Q: What does DFT-PBEsol give for PtNiCu6 (P4/mmm) (+3% biaxial strain in the (001) plane)?
A: The volume is 11.7 Å³ per atom.

Q: What does MACE-MPA-0 (machine-learned potential) give for CIn$_2$N (R-3m)?
A: The volume is 13.5 Å³ per atom.

Q: What does DFT-PBE give for FeLi$_2$Te$_2$ (P-4m2) ((001) biaxial strain, ε = +1%) (remark: not the ground state)?
A: The volume is 26.2 Å³ per atom.

Q: What does PET-OMat-S (machine-learned potential) give for tetragonal O$_3$PbTi (P4mm) (+2.4% strain applied along the [100] axis)?
A: The volume is 14.0 Å³ per atom.
Experimentally, unstrained O3PbTi (P4mm) has a volume of 12.68 Å³/atom (298 K, diffraction).

Task: estimate the DFT-PBE result for Ga3B3N5As (Cm) (+2.4% uniaxial strain along [100]).
Answer: volume 11.7 Å³ per atom

Task: estimate the DFT-PBEsol result for HfTiO4 (Pmn21) (+3% uniaxial strain along [010]).
Answer: volume 18.6 Å³ per atom

Q: What does SevenNet-0 (machine-learned potential) give for C$_2$TiZr (P4/mmm)?
A: The volume is 11.8 Å³ per atom.

Q: What does PBE+D3(BJ) give for InB7N8 (Imm2)?
A: The volume is 10.3 Å³ per atom.

Task: estimate the PET-OMat-S (machine-learned potential) result for rock-salt PbTe (Fm-3m).
Answer: volume 35.5 Å³ per atom
In experiments on it, the volume is 33.61 Å³/atom (298 K, diffraction).

Q: What does DFT (LDA) give for InN (F-43m)?
A: The volume is 15.3 Å³ per atom.
As measured, InN (P63mc) has a volume of 15.39 Å³/atom (diffraction).

Q: What does DFT-PBE give for Ti2ZrMoSi4 (Pm) (-1% uniaxial strain along [001])?
A: The volume is 15.3 Å³ per atom.

Q: What does MACE-MPA-0 (machine-learned potential) give for AlGa$_2$N$_3$ (Cm)?
A: The volume is 11.4 Å³ per atom.

Q: What does PET-MAD-S 1.6 (machine-learned potential) give for CsI$_6$Pb$_2$Rb (P4/mmm)?
A: The volume is 50.9 Å³ per atom.

Task: estimate the DFT-PBEsol result for NbRh6Ge6 (P6/mmm).
Answer: volume 15.0 Å³ per atom

Q: What does PET-MAD-S 1.6 (machine-learned potential) give for C$_2$GeSi (P3m1) (P3m1 site ordering, fraction of unlike pairs = 12%)?
A: The volume is 11.1 Å³ per atom.

Q: What does MACE-MPA-0 (machine-learned potential) give for anti-Ruddlesden–Popper Ca4As2O (I4/mmm) (-1% uniaxial strain along [001])?
A: The volume is 23.1 Å³ per atom.

Task: estimate the SevenNet-0 (machine-learned potential) result for MgZn2S2Se (P3m1).
Answer: volume 22.3 Å³ per atom

Task: estimate the WC result for BeLiP (P4/nmm).
Answer: volume 12.9 Å³ per atom
Measurements on it find a volume of 13.15 Å³/atom (diffraction).

Q: What does DFT-PBE give for C$_2$SiTa (P6$_3$mc)?
A: The volume is 12.4 Å³ per atom.

Task: estimate the MACE-MPA-0 (machine-learned potential) result for BInN$_4$Sc$_2$ (I-4m2).
Answer: volume 11.2 Å³ per atom

Q: What does SevenNet-l3i5 (machine-learned potential) give for InNbO$_4$ (Pban)?
A: The volume is 12.1 Å³ per atom.
Measurements on InNbO4 (P2/c) find a volume of 11.96 Å³/atom (diffraction).

Task: estimate the DFT-PBE result for GeSi$_5$ (C2/m) (-0.5% strain applied along the [001] axis).
Answer: volume 20.8 Å³ per atom

Task: estimate the r2SCAN+rVV10 result for CdO$_2$Sn (P4mm) (under 1.5 GPa).
Answer: volume 16.0 Å³ per atom

Q: What does DFT-PBE give for Ca$_2$GeO$_6$V (P4/mmm)?
A: The volume is 11.1 Å³ per atom.